Computed values

- DyCo4B4 (space group P4_2/nmc, tetragonal): DFT-r2SCAN (remark: 4f moments left out; the magnetic order is undecided) maximum local moment m_max 0.64 μB, magnetization 0.00 T, absolute spin polarisation at the Fermi level 0.0 %, FM stabilisation energy against the most favourable competing order -1 meV per magnetic atom
- Eu2CuAsF2 (space group R3m, rhombohedral): DFT-r2SCAN (remark: the magnetic order is undecided) maximum local moment m_max 6.69 μB, magnetization 1.44 T, absolute spin polarisation at the Fermi level 98 %, FM stabilisation energy against the most favourable competing order 2 meV per magnetic atom
- Sr2MnFeO6 (space group R3m, rhombohedral): r2SCAN+U maximum local moment m_max 3.79 μB, magnetization 0.39 T, FM stabilisation energy against the most favourable competing order -15 meV per magnetic atom
- Mn2OF2 (space group P-3m1, trigonal): r2SCAN+rVV10 maximum local moment m_max 4.17 μB, magnetization 0.00 T, FM stabilisation energy against the most favourable competing order -62 meV per magnetic atom
- orthorhombic cobalt monophosphide: DFT-r2SCAN maximum local moment m_max 0.31 μB, magnetization 0.15 T, absolute spin polarisation at the Fermi level 53 %, FM stabilisation energy against the most favourable competing order 7 meV per magnetic atom
- ThCr2Si2-type PrCo2P2: DFT-r2SCAN (remark: 4f moments left out) maximum local moment m_max 0.84 μB, magnetization 0.26 T, absolute spin polarisation at the Fermi level 10 %, FM stabilisation energy against the most favourable competing order 6 meV per magnetic atom [experiment: ordered moment = 2.75 μB (for Pr, 1.5 K, powder neutron diffraction)]
- MgPd3 (space group P6_3/mmc, hexagonal): DFT-r2SCAN (remark: the magnetic order is undecided) maximum local moment m_max 0.08 μB, magnetization 0.04 T, absolute spin polarisation at the Fermi level 3 %, FM stabilisation energy against the most favourable competing order 0.0 meV per magnetic atom
- VMn2CoSb2 (space group P-4m2, tetragonal): DFT-r2SCAN maximum local moment m_max 3.81 μB, magnetization 0.00 T, absolute spin polarisation at the Fermi level 0.0 %
- ScTi (space group P4/mmm): DFT-r2SCAN maximum local moment m_max 1.43 μB, magnetization 0.00 T, absolute spin polarisation at the Fermi level 0.0 %, FM stabilisation energy against the most favourable competing order -150 meV per magnetic atom
- NpTe2 (space group Immm, orthorhombic): DFT-r2SCAN maximum local moment m_max 3.73 μB, absolute spin polarisation at the Fermi level 80 %
- Gd2Ru2Al (space group C2/c, monoclinic): DFT-r2SCAN (remark: the magnetic order is undecided) maximum local moment m_max 7.08 μB, magnetization 1.61 T, absolute spin polarisation at the Fermi level 20 %, FM stabilisation energy against the most favourable competing order 1 meV per magnetic atom
- Eu2NF2 (space group P4/nmm, tetragonal): DFT-r2SCAN (remark: the magnetic order is undecided) maximum local moment m_max 6.54 μB, magnetization 2.03 T, absolute spin polarisation at the Fermi level 100 %, FM stabilisation energy against the most favourable competing order 1 meV per magnetic atom